DFT results

- MnFe2Ni3 in Pmma, [001] axis strained by +1.5%, remaining dimensions unchanged: PBE net spin moment 1.60 Bohr magnetons per atom
- ZrTi6N7 in C2/m, +1.5% biaxial strain in the (001) plane, other dimensions held: PBE density of states N(E) averaged over approximately E_F ± 0.4 eV 0.423 states/eV per atom
- Nd3Mn2Sn7 in Cmmm: PBE atomic volume 25.5 Å³ per atom
- W6PtAl in Pm-3, (001) in-plane biaxial strain of +1.5%: EAM (force field) strain energy E_s 13.13 meV/atom, mean biaxial stress (tension positive) 8.291 GPa
- ordered AlP0.5Sb0.5 in P-4m2, [100] axis strained by +2.4%, remaining dimensions unchanged: PET-OMat-S (machine-learned potential) (remark: without LO-TO splitting) highest phonon wavenumber at q = 0 (without LO–TO splitting) 363 cm-1
- PdPt3GeSi3 in Pm, on the lattice of PdNi3GeSi3: rev-vdW-DF2 theoretical band gap 0.00 eV
- BaFe2P2 in I4/mmm, -3% (100) biaxial strain, out-of-plane dimension fixed: PBE density of states N(E) averaged over approximately E_F ± 0.2 eV 0.492 states/eV per atom
- HgZnGaSb2 in P2/m: PET-OMAD-S (machine-learned potential) lowest ω_opt(Γ) (< 0 if imaginary) -26.26 cm-1
- In2PN in P-4m2: PBE atomic volume 20.8 Å³ per atom
- ordered InAs0.2Sb0.8 in Imm2: PBEsol (remark: doubtful: it includes the strain energy of another functional's geometry) formation energy -0.07 eV per atom
- Li3SrGaTe4 in P-43m: HSE06 theoretical smallest valence-to-conduction band gap at the same k-point 1.681 eV
- Hf2CoNi3Si4 in C222, -2% strain applied along the [100] axis: PBEsol longest Co–X distance (X = first-shell neighbor) 2.229 angstrom, mean transverse strain ε_trans 0.556 %
- ErReAg4 in F-43m: r2SCAN density of states N(E) averaged over approximately E_F ± 0.2 eV 0.953 states/eV per atom, spin polarisation in the vicinity of the Fermi level -22.85 %, maximum local spin moment 2.850 μ_B
- ilmenite-type LiAsO3: MACE-MPA-0 (machine-learned potential) atomic volume 10.1 Å³ per atom; vs measured: volume 9.48 Å³/atom (diffraction)
- NaAgBr2 in P3m1: PET-MAD-S 1.6 (machine-learned potential) C44 13.38 GPa, Poisson's ratio (Hill) 0.330, v_L (polycrystal) 3.150 km/s, transverse elastic wave velocity in the polycrystal 1.588 km/s, Debye temperature (elastic) 180.7 K
- Ti3Ta2Al11 in P4mm: PET-OMAD-S (machine-learned potential) lowest ω_opt(Γ) (< 0 if imaginary) 74.22 cm-1
- Zn4ZrSb2As2 in P4/mmm, (001) in-plane biaxial strain of +1.5%: PET-OMAD-S (machine-learned potential) atomic volume 22.2 Å³ per atom
- ordered Sc0.75Al0.25N in C2/m, (001) in-plane biaxial strain of -2.4%: PBEsol lowest ω_opt(Γ) (< 0 if imaginary) 178.1 cm-1
- CdPbSe2 in P4mm, at 4 GPa: rVV10 atomic volume 25.7 Å³ per atom
- zinc blende GaN: PBE v_L (polycrystal) 7.225 km/s, transverse elastic wave velocity in the polycrystal 4.181 km/s, Debye temperature (elastic) 607.4 K; vs measured: GaN (P63mc): longitudinal speed of sound 7.799 km/s (single crystal, average of measured single-crystal elastic constants), transverse speed of sound 4.444 km/s (single crystal, average of measured single-crystal elastic constants), Debye temperature 653 K (single crystal, from elastic constants, average of measured single-crystal elastic constants)
- In2Ga3NAs4 in R3m: PET-MAD-S 1.6 (machine-learned potential) C44 31.38 GPa, Poisson's ratio (Hill) 0.272, calculated Vickers hardness (empirical relation) 5.585 GPa, v_L (polycrystal) 4.588 km/s, transverse elastic wave velocity in the polycrystal 2.569 km/s, Debye temperature (elastic) 302.5 K
- SrAg2 in Fd-3m: PBE density of states N(E) averaged over approximately E_F ± 0.2 eV 0.645 states/eV per atom
- ZrTa5C6 in P-3m1: PBE lattice parameter along the a axis 3.191 angstrom, c-axis lattice parameter 15.64 angstrom, mass density 12.86 g cm⁻³, mean nearest-neighbour (NN) spacing 2.247 angstrom, minimum first-shell distance around Ta 2.231 angstrom, longest Ta–X distance (X = first-shell neighbor) 2.252 angstrom
- Ag9CuIn2Sn4 in Cm, +2% strain applied along the [100] axis: PBEsol lattice parameter along the a axis 10.82 angstrom, b 9.570 angstrom, c-axis lattice parameter 5.902 angstrom, mass density 9.463 g cm⁻³, mean nearest-neighbour (NN) spacing 2.851 angstrom, minimum first-shell distance around Cu 2.773 angstrom
- ZrN in P63/mmc, +1% uniaxial strain along [0001]: PBEsol mean transverse strain ε_trans -0.216 %
- FeO4 in C2/c, at the lattice parameters of RuO4: r2SCAN+rVV10 theoretical band gap 0.89 eV
- MnP-type NiSi in Pnma, (001) in-plane biaxial strain of -2%: PET-OMat-S (machine-learned potential) strain energy E_s 8.320 meV/atom, mean biaxial stress (tension positive) -5.579 GPa
- Zr2TiN in P63/mmc: MACE-MPA-0 (machine-learned potential) (remark: without LO-TO splitting) highest phonon wavenumber at q = 0 (without LO–TO splitting) 441 cm-1
- AuAg2Cd in P3m1: PET-OMat-S (machine-learned potential) modulus of rigidity (Hill average) 21.49 GPa, VRH-averaged elastic modulus E 59.55 GPa, C11 106.6 GPa, C12 75.94 GPa, C13 69.69 GPa, C33 137.6 GPa
- BaZrGa2Pb2 in Amm2: PBE formation energy -0.24 eV per atom
- GaAsP2S6 in R3, at the lattice parameters of GaAsP2Se6: PBE0@PBE theoretical smallest valence-to-conduction band gap at the same k-point 2.479 eV
- MgSnZn2O4 in P3m1: PBE directionally averaged hole effective mass (harmonic mean) 1.038 m_e